First-principles data

Pt2S2SeTe (space group P3m1), P substituting for Se, 1 in 4 by rev-vdW-DF2 -> lattice constant a 3.764 Å, lattice constant c 9.648 Å, mean distance from the doped site to its 3 nearest neighbours 2.430 Å, change in volume per atom -1.405 %
rhombohedral ScIn2GaO6 (space group R3) by DFT-PBEsol -> lattice constant a 5.335 Å, lattice constant c 14.23 Å
cubic Li2AuGa (space group F-43m) by DFT-r2SCAN -> lattice constant a 6.163 Å; vs expt.: a = 6.188 Å
C15b Be5Au, substitutional Si impurity at the Be site (SiBe) (6-fold site), 5% Si substitution by DFT-PBE -> lattice constant a 6.189 Å, mean distance from the doped site to its 6 nearest neighbours 2.234 Å, change in volume per atom 3.783 %